At the revTPSS level, B2NSb [No. 156] shows an electronic density of states near the Fermi level (within about 0.2 eV) of 0.253 states/eV per atom and an average Fermi velocity of 4.783 10⁵ m/s. At the GGA-PBE level, Nb [No. 229] shows a mass density of 8.532 g/cc, a mean nearest-neighbour (NN) spacing of 2.864 Å, a cell parameter a of 3.307 Å and a mean Nb-site bond distance (CN = 8) of 2.864 Å. In the lab, Nb (Im-3m) shows a density of 8.57 g/cm³ (at STP) and a = 3.3 Å (293 K, X-ray diffraction). At the r²SCAN level, Mn2Fe2PdNi3 [Pmmm] (+1.5% uniaxial strain along [010]) shows an electronic density of states near the Fermi level (within about 0.2 eV) of 0.526 states/eV per atom, a DOS spin polarization near E_F of -45.98 % and a max. atomic spin moment m_s of 3.777 μ_B. According to optB86b-vdW, LiZn3 [P63/mmc] has an electronic density of states near the Fermi level (within about 0.2 eV) of 0.249 states/eV per atom. At the GGA-PBE level, MnFe2Pd2Ni7 [Pmm2] (+1.6% uniaxial strain along [010]) shows a cell parameter a of 3.601 Å, a lattice parameter b of 3.712 Å, a cell length c of 10.88 Å, a mass density of 9.024 g/cc, a mean nearest-neighbour (NN) spacing of 2.527 Å and a minimum first-shell distance around Fe of 2.458 Å. According to Stillinger-Weber (force field), α-GaN (+2.4% strain applied along the [1-100] axis) has a lowest ω_opt(Γ) (< 0 if imaginary) of 169.8 1/cm. At the r²SCAN+rVV10 level, WMoSe4 [No. 187] (ε_biax = +3.6% in the (0001) plane, all other strains zero) shows an E_strained − E_unstrained of 37.55 meV per atom and a mean biaxial stress (tension positive) of 7.525 GPa. At the HSE06@PBE level, InGaAlP3 [No. 156] (under biaxial strain of -1% in the (10-10) plane) shows a calculated minimum direct band gap of 1.887 eV. According to SevenNet-0 (machine-learned potential), Hf2GeO6 [P-3m1] has a volume of 10.4 Å³ per atom. According to r²SCAN, Hg2Zn2S3Se [No. 156] has a bulk modulus B of 61 GPa. At the AM05 level, CaH12O6Cl2 [P321] shows a m_e* of 0.46 m_0. According to PBE+D3(BJ), Al3Ga3N4As2 [No. 38] has an electronic density of states near the Fermi level (within about 0.4 eV) of 0.219 states/eV per atom. According to rigid-ion Morse (force field), SiZrO4 [No. 119] (remark: doubtful: it relaxed to a cell whose proportions differ from the given one's by over 8%; without LO-TO splitting) has a highest optical phonon frequency at Γ of 995 1/cm. As measured, SiZrO4 (zircon, tetragonal, I41/amd) has a highest zone-centre phonon of 1008 cm⁻¹ (Raman spectroscopy). At the r²SCAN level, CoNi2Cu [No. 187] (keeping the RuNi2Cu lattice) shows a magnetization M of 0.85 Bohr magnetons per atom. According to GLLB-SC, PbMg3Se2Te2 [No. 8] has a m_e* of 0.31 m_0. At the WC level, Cs2Pt3S2Se2 [No. 42] shows a calculated minimum direct band gap of 1.451 eV. At the MACE-MPA-0+D3(BJ) (machine-learned potential) level, WMo3S7Te [No. 156] shows a C44 of 9.60 GPa and a ν_H of 0.254. According to r²SCAN, TaNbP2 [No. 187] has a bulk modulus B of 201 GPa. According to GGA-PBEsol, a nanosheet of CuAlTe2 has an ionization potential (IP) of 4.51 eV. At the GGA-PBEsol level, MgCd2ZnS4 [No. 6] (under biaxial strain of +1.2% in the (001) plane) shows a m_e* of 0.17 m_0. At the revTPSS level, Al3B5As8 [No. 6] shows an electronic density of states near the Fermi level (within about 0.4 eV) of 0.202 states/eV per atom. At the GGA-PBE level, Si2CGe [Pmn21] (-2.25% biaxial strain in the (001) plane) (remark: doubtful) shows an E_strained − E_unstrained of 10.29 meV per atom. At the GFN1-xTB (tight binding) level, Ga2Al2SbPAs2 [No. 5] shows a volume of 23.5 Å³ per atom. At the PET-OMat-S (machine-learned potential) level, CsSnClI2 [Pmmm] shows a polycrystalline shear modulus in the Voigt-Reuss-Hill approximation of 5.30 GPa, a Hill Young's modulus E_H of 14.23 GPa, a ν_H of 0.343, a polycrystalline longitudinal elastic wave velocity v_l of 2.331 km/s, a shear sound speed (polycrystalline) of 1.140 km/s and a θ_D from elastic constants of 107.9 K.